r²SCAN gives tetragonal YIr3P (I4mm, tetragonal) a density of 13.96 g/cm³, a formation energy with respect to competing phases of -4 meV atom⁻¹, an energy of cohesion of 6.66 eV atom⁻¹ and an electronic density of states at the Fermi level N(EF) of 0.51 per eV per atom. r²SCAN+rVV10 with the gap of HSE06, with independent particles gives wurtzite cadmium selenide (P6_3mc, hexagonal) a largest principal refractive index at 1550 nm of 2.51. r²SCAN predicts that the (221) surface of Fe3Ag (Pm-3m) has a surface energy of 1.80 J/m2. r²SCAN gives La2HgS4 (C2/m) a K0 of 47 GPa. r²SCAN gives orthorhombic NbPd2(015) (Immm, orthorhombic) a work function φ of 4.54 eV. PBEsol, with the gap widened to HSE06's predicts that T2-MgAl2C2 (P-3m1) has an optical dielectric constant ε∞ with the gap opened to match HSE06 of 7.2 and a static permittivity εs (HSE06-corrected band gap) of 20.5. r²SCAN gives monoclinic RbAlS3 (Cc, monoclinic) a m*_DOS,e of 3.32 mₑ, a m*_DOS,h of 2.10 mₑ, a minimum energy separation to the next conduction band for states near the CBM of 0.04 eV, a minimum directional electron effective mass of 1.62 mₑ, a m*e along the heaviest axis of 3.02 mₑ and an absolute CBM offset between spin channels of 0.00 eV. Experiment gives Ge3N4 (Fd-3m) a shear modulus of 188 GPa (laser ultrasonics). r²SCAN gives beta-germanium nitride a shear modulus of 88 GPa and a Young modulus of 230 GPa.